Computed values

Q: What does DFT-LDA give for Ca2CuO2Cl2 (I4/mmm) (+2% biaxial strain in the (001) plane)?
A: The theoretical band gap is 0.00 eV.
Experimentally, unstrained Ca2CuO2Cl2 (I4/mmm) has a band gap of 2.0 eV (single crystal, 77 K, scanning tunnelling spectroscopy).

Task: estimate the DFT-LDA result for Ge4C (Imma) (on the lattice of Si4C).
Answer: theoretical band gap 0.00 eV

Task: estimate the HSE06 hybrid DFT result for Al4PSbAs2 (I-4).
Answer: theoretical band gap 1.73 eV

Task: estimate the HSE06@PBE result for ordered Mg0.5Cd0.5Te (I-42d).
Answer: theoretical band gap 2.16 eV

Task: estimate the optB88-vdW result for tetragonal rutile tin dioxide (+1.6% uniaxial strain along [001], other dimensions held).
Answer: theoretical band gap 0.00 eV
Experimentally, unstrained SnO2 (P42/mnm) has a band gap of 3.6 eV (300 K, optical).

Q: What does DFT-LDA give for TaSi2C3 (P3m1) (+1% biaxial strain in the (0001) plane, other dimensions held)?
A: The theoretical band gap is 0.00 eV.

Q: What does PBE0@PBE give for GeSi2N4 (P2_1/m)?
A: The theoretical band gap is 5.73 eV.

Q: What does DFT (PBEsol) give for zinc-blende aluminum antimonide (+0.8% biaxial strain in the (001) plane)?
A: The theoretical band gap is 1.04 eV.
Experimentally, unstrained AlSb (F-43m) has a band gap of 1.6 eV.

Q: What does PBE0@PBE give for MgHg3Zn4S8 (Pm) (+2.25% uniaxial strain along [100])?
A: The theoretical band gap is 2.41 eV.

Task: estimate the HSE06 hybrid DFT result for Cd3SSeTe (P3m1).
Answer: theoretical band gap 0.56 eV

Q: What does WC give for Al3AsBi2 (P3m1)?
A: The theoretical band gap is 0.00 eV.

Q: What does r2SCAN meta-GGA give for an isolated sheet of tungsten tin selenide (WSnSe4)?
A: The theoretical band gap is 0.00 eV.

Task: estimate the DFT (PBE) result for Ta2NbCo9 (P-3m1) (-1% biaxial strain in the (10-10) plane).
Answer: theoretical band gap 0.00 eV

Q: What does GW (G₀W₀@PBE) give for zinc tin oxide (ZnSnO2) (I4mm)?
A: The theoretical band gap is 2.06 eV.

Q: What does PBE0@PBE give for cesium silver oxide (CsAgO) (Cmcm) (on the lattice of CsAuO)?
A: The theoretical band gap is 3.60 eV.

Q: What does r2SCAN meta-GGA give for tantalum niobium oxide (TaNbO5) (I4mm)?
A: The theoretical band gap is 1.72 eV.

Task: estimate the revTPSS result for an isolated sheet of carbon (-1% biaxial strain in its plane).
Answer: theoretical band gap 0.00 eV

Q: What does HSE03 give for Al3P2As (P3m1)?
A: The theoretical band gap is 1.89 eV.

Q: What does HSEsol give for an isolated sheet of platinum diselenide (+0.5% uniaxial strain in its plane, at right angles to a shortest lattice vector)?
A: The theoretical band gap is 1.89 eV.

Q: What does AM05 give for barium lead tin oxide (BaPbSn2O6) (P4/mmm) (-3% uniaxial strain along [110])?
A: The theoretical band gap is 0.68 eV.

Task: estimate the HSEsol result for strontium zirconium titanium oxide (Sr2ZrTiO6) (I4/m).
Answer: theoretical band gap 4.19 eV

Task: estimate the DFT (PBEsol) result for ordered In0.5Al0.5N (R3m).
Answer: theoretical band gap 0.74 eV
When In0.5Al0.5N (alloy, wurtzite, P63mc) is measured, the optical gap is 2.56 eV (film, sputtered on sapphire, degenerate n-type 10^20-10^21 cm-3, Burstein-Moss shifted).

Task: estimate the HSE06@PBE result for Ga4Al4As7Sb (Pm) (-1% uniaxial strain along [001]).
Answer: theoretical band gap 1.20 eV

Q: What does PBE0 give for scandium yttrium aluminum oxide (Sc2YAlO6) (R3)?
A: The theoretical band gap is 7.04 eV.

Task: estimate the WC result for ordered Hf0.5Zr0.5O2 (Cmmm) (+2% uniaxial strain along [001]).
Answer: theoretical band gap 3.55 eV

Q: What does mBJ give for O3-NaScO2?
A: The theoretical band gap is 5.56 eV.

Task: estimate the r2SCAN meta-GGA result for titanium niobium nitride (Ti2NbN2) (R3m).
Answer: theoretical band gap 0.00 eV

Q: What does HSE06 hybrid DFT give for In4Al2B2Sb3As5 (Amm2)?
A: The theoretical band gap is 0.48 eV.

Q: What does rev-vdW-DF2 give for PtP2SnSe6 (C2)?
A: The theoretical band gap is 0.57 eV.

Task: estimate the HSE06@PBE result for beta-germanium nitride (P6_3/m) (started as P63/m).
Answer: theoretical band gap 3.31 eV

Task: estimate the GW (G₀W₀@PBE) result for sphalerite zinc selenide.
Answer: theoretical band gap 2.39 eV
As measured, it has a band gap of 2.7 eV (p-type).

Task: estimate the DFT (PBEsol) result for an isolated sheet of TiPt2S2Se4 (-1% uniaxial strain along a shortest lattice vector).
Answer: theoretical band gap 0.48 eV